## MoReS3Te (space group P3m1), -1% biaxial strain in the (0001) plane
PBE+D3(BJ) results
density of states within about 0.2 eV of the Fermi level: 0.317 states/eV per atom
energy relative to the unstrained cell: 2.806 meV/atom
mean in-plane stress, positive in tension: -2.493 GPa

## InGa3As2Sb2 (space group No. 6), under +2.25% shear between [001] and [010]
DFT-PBE results
remark: doubtful
density of states within about 0.2 eV of the Fermi level: 0.069 states/eV per atom

## Sb4OSe4Te (space group No. 8), -1.5% (100) biaxial strain
PBE+D3(BJ) results
energy relative to the unstrained cell: 3.146 meV/atom
mean in-plane stress, positive in tension: -1.290 GPa

## Cu3In2GaO6 (space group P-3m1)
DFT-PBEsol results
shear modulus (Hill average): 40.21 GPa
Young's modulus (Hill average): 110.2 GPa
elastic constant C11: 180.3 GPa
elastic constant C12: 85.32 GPa
elastic constant C13: 110.8 GPa

## Cu3AsS3 (space group R3c)
DFT-PBE results
calculated smallest direct gap: 1.374 eV
experimental value: Cu3AsS3 (I-43m): band gap = 1.0 eV (approximate)

## TaGeSi (space group No. 107)
vdW-DF-cx results
density of states at the Fermi level: 0.283 states/eV per atom
mean Fermi velocity: 7.773 10⁵ m/s

## SnMgTe2 (space group No. 166), 3 GPa
DFT-PBEsol results
lattice constant a: 4.263 Å
lattice constant c: 20.72 Å
density: 6.083 g/cm³
mean distance to the nearest neighbour: 2.967 Å

## CdZn7S6Te2 (space group No. 156), +1% (11-20) biaxial strain
DFT-PBEsol results
lattice constant a: 3.975 Å
lattice constant c: 26.23 Å
density: 4.750 g/cm³
mean distance to the nearest neighbour: 2.376 Å
shortest distance from Zn to its first shell of neighbours: 2.312 Å
longest distance from Zn to its first shell of neighbours: 2.637 Å

## CsLiWO4 (space group F-43m)
GW (G0W0@PBE) results
calculated smallest direct gap: 6.422 eV

## MnFe3Ni12 (space group P4/mmm), +1.6% biaxial strain in the (001) plane
DFT-r2SCAN results
net magnetic moment: 1.3 μB per atom

## Ge3C (space group P3m1)
GFN1-xTB (tight binding) results
volume: 18 Å³ per atom

## ZrSn3S8 (space group No. 166)
PET-OMAD-S+D3(BJ) (machine-learned potential) results
elastic constant C44: 24.11 GPa
Poisson's ratio (Hill average): 0.242
longitudinal speed of sound in a polycrystal: 4.279 km/s
transverse speed of sound in a polycrystal: 2.497 km/s
elastic Debye temperature: 295.6 K

## Zn6SnGe (space group No. 25)
PET-OMAD-S (machine-learned potential) results
remark: without LO-TO splitting
highest zone-center phonon frequency: 203 cm⁻¹

## Ga4Al2PAs5 (space group No. 8)
DFT-r2SCAN results
calculated smallest direct gap: 1.467 eV

## V3S2 (space group No. 155)
DFT-PBE results
calculated band gap: 0.0 eV

## Ca3Cu2O4Cl2 (space group I4/mmm), -0.5% biaxial strain in the (001) plane
DFT-PBE results
lattice constant a: 3.860 Å
lattice constant c: 22.17 Å
density: 3.843 g/cm³
mean distance to the nearest neighbour: 2.253 Å
shortest distance from O to its first shell of neighbours: 1.932 Å
longest distance from O to its first shell of neighbours: 1.932 Å
experimental value: unstrained Ca3Cu2O4Cl2 (I4/mmm): a = 3.861, c = 21.349 Å (powder X-ray diffraction)

## HfVO4 (space group No. 7), -1% (001) biaxial strain
DFT-PBEsol results
volume: 10 Å³ per atom

## GaBAs2 (space group No. 160), +3% (0001) biaxial strain
DFT-PBEsol results
mean in-plane stress, positive in tension: 5.276 GPa

## B1 sodium iodide
SCAN results
calculated smallest direct gap: 4.450 eV
experimental value: band gap = 5.9 eV

## Cs2Pb2Cl3Br3 (space group No. 115), -1% (001) biaxial strain
DFT-PBEsol results
calculated band gap: 1.5 eV
experimental value: unstrained CsPbBr1.5Cl1.5 (alloy, Pnma): band gap = 2.72 eV

## NbSiC2 (space group No. 156)
DFT-PBE results
density of states within about 0.2 eV of the Fermi level: 0.250 states/eV per atom

## Sc2AlRuO6 (space group R3)
SevenNet-0 (machine-learned potential) results
bulk modulus: 187 GPa

## CaZn2P2 (space group No. 164), +2% (0001) biaxial strain
PBEsol0 results
calculated band gap: 1.9 eV

## Cd2CaN2 (space group No. 139)
MACE-MPA-0 (machine-learned potential) results
bulk modulus: 65 GPa

## Cu2SeTe (space group No. 187), +0.8% uniaxial strain parallel to [0001]
DFT-PBEsol results
mean transverse strain: -0.290 %

## HfCrNi2B2 (space group No. 189)
DFT-PBE results
calculated gap between filled and empty bands at the mesh's k-points, which can be wider than the band gap (0 if under 0.1 eV): 0.00 eV

## defect chalcopyrite CdAl2Te4
rSCAN results
calculated band gap: 2.0 eV

## PbTiO3 (PTO) (space group No. 221), using the PbSnO3 cell parameters
WC results
calculated smallest direct gap: 1.705 eV

## Fe3Zn (space group No. 221), using the Fe3Ag cell parameters
DFT (LDA) results
bulk modulus: 95 GPa

## PbSi7C8 (space group No. 156), +1.5% uniaxial strain parallel to [0001]
PET-MAD-S 1.6 (machine-learned potential) results
volume: 11 Å³ per atom

## inverse perovskite Ca3SnO, under +2.25% shear between [001] and [110]
SevenNet-l3i5 (machine-learned potential) results
energy relative to the unstrained cell: 1.279 meV/atom
shear stress: 0.800 GPa

## Bi2MnFeO6 (space group No. 146), +2% biaxial strain in (0001), no Poisson relaxation
DFT-PBEsol results
density of states within about 0.2 eV of the Fermi level: 0.449 states/eV per atom
spin polarisation near the Fermi level: -90.17 %
largest spin moment on one atom: 3.491 μB
energy relative to the unstrained cell: 9.600 meV/atom
mean in-plane stress, positive in tension: 6.653 GPa